DFT results

At the r2SCAN meta-GGA level, Sc2GeO5 (#15) ([010] axis strained by +2%, remaining dimensions unchanged) shows an E(ε) − E(0) of 3.954 meV per atom and an axial stress under uniaxial loading (tensile positive) of 4.921 GPa.
At the G0W0+BSE level, TaLaBa2O6 (#148) (under uniaxial strain of -0.75% in the [1-100] direction) (remark: doubtful) shows a binding energy E_b of the lowest-energy direct exciton of 0.606 eV and a refractive index at 589 nm including excitonic effects of 2.204.
According to r2SCAN+D3(BJ), C2H10N2O5 (#18) (external pressure of 8 GPa) has a lattice constant a of 7.580 angstrom, a unit-cell parameter b of 10.37 angstrom, a unit cell dimension c of 3.132 angstrom, a crystallographic density D_x of 1.918 g/cm3, an average nearest-neighbour interatomic distance of 1.094 angstrom and a d_min(C–first shell) of 1.249 angstrom. In the lab, C2H10N2O5 (P21212) shows a = 8.035, b = 10.309, c = 3.795 Å (diffraction, on the paper's own axes).
At the PET-OMat-S (machine-learned potential) level, BiZnSrSb (#139) shows a lowest zone-centre optic mode frequency (negative when imaginary) of -62.99 cm-1.
At the rVV10 level, urea phase IV (CH4N2O) (external pressure of 1 GPa) shows a calculated min. direct gap of 5.320 eV.
According to r2SCAN meta-GGA, periclase (MgO) has a V/N of 9.2 Å3/atom. Experimentally, it has a volume of 9.34 Å³/atom (diffraction).
According to vdW-DF2, Ni2ZrLaGe2 (#164) has a near-Fermi-level density of states (DOS, window half-width ≈ 0.2 eV) of 0.654 states/eV per atom.
At the DFT (PBEsol) level, SnAlCuSe4 (#74) shows a V/N of 22.0 Å3/atom.
At the r2SCAN meta-GGA level, Cd5S2Te3 (#166) shows an enthalpy of formation of -0.47 eV/atom.
At the rev-vdW-DF2 level, VSn2Se4Te2 (#156) shows a crystallographic density D_x of 6.228 g/cm3, an average nearest-neighbour interatomic distance of 2.781 angstrom, a lattice constant a of 3.821 angstrom, a unit cell dimension c of 18.13 angstrom and a mean distance d_avg of the 6 nearest atoms from the Sn site of 2.829 angstrom.
According to SevenNet-l3i5 (machine-learned potential), BaSr3Mg4Bi4S2 (Amm2) has a Hill-averaged shear modulus G_H of 17.67 GPa, a Hill Young's modulus E_H of 46.68 GPa, a polycrystalline Poisson's ratio ν (Hill average) of 0.321, a longitudinal sound speed in the polycrystalline material of 3.506 km/s, a polycrystalline transverse sound velocity of 1.801 km/s and a θ_D from elastic constants of 192.4 K.
According to r2SCAN meta-GGA, CdLi5Y4La2 (#139) has a calculated bandgap of 0.00 eV.
According to DFT (PBEsol), Fe3NiO6 (#65) has a near-Fermi-level density of states (DOS, window half-width ≈ 0.2 eV) of 0.809 states/eV per atom, an electron spin polarization in an energy window around E_F of -20.76 % and a largest atomic spin magnetic moment of 1.956 μB.
At the HSE06+D3(BJ) level, O (R-3m) (at 1.5 GPa) shows a largest atomic spin magnetic moment of 0.833 μB and a median optical transition energy of 17.29 eV.
According to MACE-MPA-0 (machine-learned potential), AlIn3O (#221) (remark: without LO-TO splitting) has an ω_max(Γ) of 218 cm-1.
At the PBEsol+DMFT level, MoCa2O4 (#139) shows a largest persistent d-electron local moment in the paramagnet of 0.708 μB, a largest equal-time local magnetic moment of any d shell of 1.799 μB and a quasiparticle mass enhancement of 1.791.